Crystal & Symmetry & Case & Method & Remark & Result & expt. \\
\hline
BaSiSb2O8 & C2/m & on the lattice of BaSiP2O8 & hybrid DFT (HSE06) & - & calculated E$_g$ 3.22 eV & - \\
triclinic Pt$_2$S$_6$SeTeV$_2$ & No. 1 & no spin & r²SCAN+D3(BJ) & - & density of states within about 0.4 eV of the Fermi energy 0.454 states/eV per atom; energy relative to the solution obtained from ferromagnetic initial spins 275.3 meV per V atom & - \\
gamma-trititanium pentaoxide & - & - & DFT (PBEsol) & - & calculated E$_g$ 0.00 eV & Ti3O5 (C2/m): band gap 0.3 eV (single crystal, 295 K, onset of optical conductivity from polarized reflectivity) \\
MgBeZn2S4 & I-42m & - & DFT (PBEsol) & - & average electron effective mass 0.24 m_0 & - \\
trigonal Al$_2$Fe$_7$ & No. 164 & - & DFT (r2SCAN) & - & magnetic moment 1.85 μB per atom & - \\
tetragonal BaCdSb$_2$ & No. 129 & - & DFT (PBEsol) & without LO-TO splitting & top zone-centre optical mode 155 cm-1 & - \\
Mg3ZnO4 & Pmmm & -1% biaxial strain in the (100) plane & DFT (LDA) & - & calculated E$_g$ 3.30 eV & - \\
Y5N & R-3m & - & DFT (PBEsol) & - & V/N 25.6 A^3/atom & - \\
C16H6N4O4 & P21 & - & r²SCAN+D3(BJ) & - & minimum optical phonon frequency ω$_{min}$ at the Γ point (imaginary modes negative) 26.55 cm-1 & - \\
Ni2MnSb & Pm-3m & -2.4% biaxial strain in the (001) plane & MACE-MPA-0 (machine-learned potential) & - & E(ε) − E(0) 5.063 meV/atom; mean in-plane stress σ$_∥$ (positive = tensile) -2.353 GPa & - \\
hexagonal Co$_5$Ge$_3$Ni & No. 193 & at 4 GPa & DFT (LDA) & - & density of states within about 0.4 eV of the Fermi energy 1.047 states/eV per atom; degree of spin polarisation around E$_F$ -7.49 %; maximum local spin moment 0.205 μB & - \\
ScRh4In3 & Pmmm & - & BLYP & doubtful: it includes the strain energy of another functional's geometry & formation energy from the elements -0.50 eV per atom & - \\
pyrite-type plumbic oxide & No. 205 & +3% uniaxial strain along [111] & DFT (PBEsol) & doubtful: the gap is so narrow that the bands may be crossed or inverted & calculated smallest valence-to-conduction band gap at the same k-point 0.121 eV & - \\
tetragonal AgPd$_2$ & No. 139 & - & DFT (r2SCAN) & - & V/N 15.7 A^3/atom & - \\
hexagonal AuHgSc & No. 194 & - & hybrid DFT (HSE06) & - & density of states within about 0.4 eV of the Fermi energy 0.426 states/eV per atom; relative energy E$_{rel}$ (reference: P$\bar{6}$2m structure) -21.71 meV/atom & - \\
tetragonal Cu$_2$O$_2$Sr & No. 141 & - & hybrid DFT (HSE06) & - & calculated E$_g$ 3.27 eV & optical gap 3.3 eV (tetragonal, direct, approximate) \\
orthorhombic AlGePtY & No. 63 & -4.5% biaxial strain in the (001) plane, other dimensions held & PET-OMAD-S (machine-learned potential) & - & E(ε) − E(0) 63.69 meV/atom; mean in-plane stress σ$_∥$ (positive = tensile) -13.40 GPa & - \\
triclinic C$_6$H$_{17}$BiN$_2$O$_5$ & No. 2 & - & HSE06+D3 & - & calculated E$_g$ 2.78 eV & - \\
orthorhombic Au$_2$Cu$_2$Ni$_5$ & No. 71 & -2% biaxial strain in the (001) plane & DFT (PBEsol) & - & density of states within about 0.2 eV of the Fermi energy 1.326 states/eV per atom; degree of spin polarisation around E$_F$ -58.01 %; maximum local spin moment 0.385 μB; mean in-plane stress σ$_∥$ (positive = tensile) -6.204 GPa & - \\
Al5P3As2 & C2 & on the lattice of Ga5P3As2 & r²SCAN+D3(BJ) & - & calculated smallest valence-to-conduction band gap at the same k-point 2.229 eV & - \\
monoclinic C$_4$H$_6$O$_2$ & No. 14 & - & r²SCAN+D3(BJ) & - & hole effective mass m$_h$* harmonically averaged over directions 4.584 m_0 & - \\
tetragonal GaInRu$_4$Sc$_2$ & No. 123 & - & DFT (r2SCAN) & - & density of states within about 0.2 eV of the Fermi energy 1.089 states/eV per atom & - \\
trigonal CrMo$_2$N$_4$Nb & No. 164 & - & DFT (r2SCAN) & - & V/N 9.7 A^3/atom & - \\
tetragonal BeTe$_4$Zn$_3$ & No. 115 & - & MS2 & doubtful: it includes the strain energy of another functional's geometry & formation energy from the elements -0.41 eV per atom & - \\
C5FeSe5 & C2/c & - & DFT (r2SCAN) & doubtful: it includes the strain energy of another functional's geometry & formation energy from the elements 0.96 eV per atom & - \\
triclinic Ag$_2$AlGaSe$_6$Zn$_2$ & No. 1 & -4.5% uniaxial strain along [010], other dimensions held & DFT (PBEsol) & - & hole effective mass m$_h$* harmonically averaged over directions 0.762 m_0; E(ε) − E(0) 15.52 meV/atom; uniaxial stress (+ tensile, − compressive) -4.741 GPa & - \\
trigonal BaMoO$_6$Sb & No. 149 & - & PET-OMat-S (machine-learned potential) & - & minimum optical phonon frequency ω$_{min}$ at the Γ point (imaginary modes negative) 92.01 cm-1 & - \\
orthorhombic CaGeO$_4$Sr & No. 63 & - & DFT (r2SCAN) & - & formation energy from the elements -2.71 eV per atom & - \\
orthorhombic Cu$_5$V & No. 65 & - & OFR2 & - & density of states within about 0.2 eV of the Fermi energy 0.629 states/eV per atom; degree of spin polarisation around E$_F$ 25.77 %; maximum local spin moment 1.792 μB & - \\
trigonal Fe$_3$LaO$_9$Sr$_2$ & No. 164 & -0.5% biaxial strain in the (0001) plane & DFT (PBEsol) & - & calculated E$_g$ 0.00 eV & - \\
tetragonal Fe$_7$Si & No. 139 & - & DFT (PBEsol) & - & lattice parameter a 3.940 Å; cell parameter along the c axis 11.06 Å; crystallographic density D$_x$ 8.101 g cm⁻³; ⟨d$_{NN}$⟩ 2.397 Å & Fe7Si (phase not stated): density 7.49 g/cm³ (initial density of shock-wave samples) \\
orthorhombic O$_5$PdRaSr$_2$ & No. 71 & - & DFT (r2SCAN) & - & first-shell Ra bond distance (max.) 3.015 Å & - \\